Q: What does r2SCAN give for Ti₃MoN₂ (Imm2, No. 44)?
A: The density of states within about 0.2 eV of the Fermi energy is 0.668 states/eV per atom.

Task: estimate the PBE result for Hf₂NbTiO₈ (P4̄2m, No. 111) (remark: doubtful: the run may have ended in a false, metastable or unconverged electronic or spin state).
Answer: E_form -3.08 eV atom⁻¹

Task: estimate the MACE-MPA-0 (machine-learned potential) result for ordered CoPdGe₀.₅Si₁.₅ (Pm, No. 6).
Answer: lowest zone-centre optic mode frequency (negative when imaginary) 106.0 1/cm

Q: What does Stillinger-Weber (force field) give for ordered Zn₀.₇₅Hg₀.₂₅S₀.₂₅Te₀.₇₅ (Pmm2, No. 25)?
A: The volume per atom is 27.3 Å^3/atom.

Task: estimate the PBEsol result for TiSn₃S₈ (R3̄m, No. 166) ((0001) in-plane biaxial strain of +1.5%).
Answer: lattice constant a 7.434 Å, cell parameter along the c axis 17.09 Å, crystal density 4.022 g/cm3, average nearest-neighbor distance ⟨dNN⟩ 2.501 Å, shortest Sn nearest-neighbour distance 2.575 Å and d_max from Sn to its first coordination shell 2.585 Å

Q: What does PET-OMAD-S (machine-learned potential) give for Ag₂In₂Sn (Cm, No. 8) (remark: without LO-TO splitting)?
A: The ω_max(Γ) is 140 1/cm.

Q: What does r2SCAN give for HfSiC₂ (P6₃mc, No. 186)?
A: The average electron effective mass is 0.35 m0.

Task: estimate the PBE+U result for CdCr₄O₇ (C2/c, No. 15).
Answer: net spin moment 1.00 μB per atom

Task: estimate the r²SCAN+D3(BJ) result for InGaAlSb₃ (P3m1, No. 156).
Answer: C44 22.82 GPa, Voigt-Reuss-Hill Poisson ratio ν_VRH 0.271, Vickers hardness HV from an empirical formula 4.260 GPa, longitudinal sound velocity vl (polycrystalline) 4.147 km/s, S-wave velocity of the polycrystalline material 2.323 km/s and Debye temperature from elastic constants 246.3 K

Q: What does r²SCAN+D3(BJ) give for ordered W₀.₅Mo₀.₅PI (Pmc2₁, No. 26) (+2% [001] uniaxial strain, lateral dimensions fixed)?
A: The calculated band gap is 0.00 eV.

Q: What does PBE give for hexagonal vanadium disilicide?
A: The volume per atom is 12.9 Å^3/atom.
As measured, it has a volume of 12.82 Å³/atom (diffraction).

Task: estimate the PBE0@PBE result for MgSe (magnesium selenide) (P6₃mc, No. 186) (at the lattice parameters of MgS).
Answer: calculated Eg^dir 4.886 eV
Experimentally, unstrained MgSe (zinc blende, F-43m) has a band gap of 4.05 eV (300 K).